First-principles data

When Ga3P2As (P3m1) is calculated with DFT (PBEsol), the E_form is -0.4 eV atom⁻¹. We ran DFT (PBE) on monoclinic GeSi5 (P2/m) (on the lattice of SnSi5) and found that its harmonic mean of the directional hole effective masses is 0.175 m₀. We ran MACE-MPA-0+D3(BJ) (machine-learned potential) on monoclinic silicon(IV) oxide (C2/c) (-1.5% uniaxial strain along [010]) and found that its strain energy Es is 0.520 meV atom⁻¹ and its applied uniaxial stress (σ > 0 for tension) is -0.815 GPa. When cubic ordered Na0.75Li0.25Cl (P-43m) is calculated with PET-OMAD-S (machine-learned potential), the atomic volume is 27 A^3/atom. We ran DFT (PBEsol) on monoclinic ordered NbAs0.25P0.75 (C2) and found that its N(E) within ~0.4 eV of EF is 0.279 states/eV per atom. We ran DFT-LDA on cubic CsRbAgInCl6 (F-43m) and found that its atomic volume is 26 A^3/atom. We ran rev-vdW-DF2 on trigonal NbMo3S7Se (P3m1) (+1% biaxial strain in the (0001) plane) (remark: doubtful) and found that its N(E) within ~0.4 eV of EF is 0.192 states/eV per atom. We ran DFT (PBE) on B2 RhFe (Pm-3m) and found that its calculated density is 9.708 g/cm3, its mean nearest-neighbour distance is 2.603 Å, its a is 3.006 Å and its average nearest-neighbor distance at the 8-coordinate Fe site is 2.603 Å. When it is measured, a = 2.99 Å (B2). We ran MACE-MPA-0 (machine-learned potential) on tetragonal niobium(IV) oxide (I4_1/amd) (-1.5% uniaxial strain along [001]) and found that its atomic volume is 13 A^3/atom. In the lab, unstrained NbO2 (I41/a) shows a volume of 11.69 Å³/atom (diffraction). We ran DFT (PBEsol) on orthorhombic LaPt2GeSn (Pmm2) and found that its atomic volume is 21 A^3/atom. When TaNbN (P3m1) is calculated with r2SCAN meta-GGA, the calculated VBM–CBM gap is 0.0 eV. When a 2D form of platinum disulphide (+4% biaxial strain in its plane) is calculated with r2SCAN meta-GGA, the ionization potential is 6.6 eV.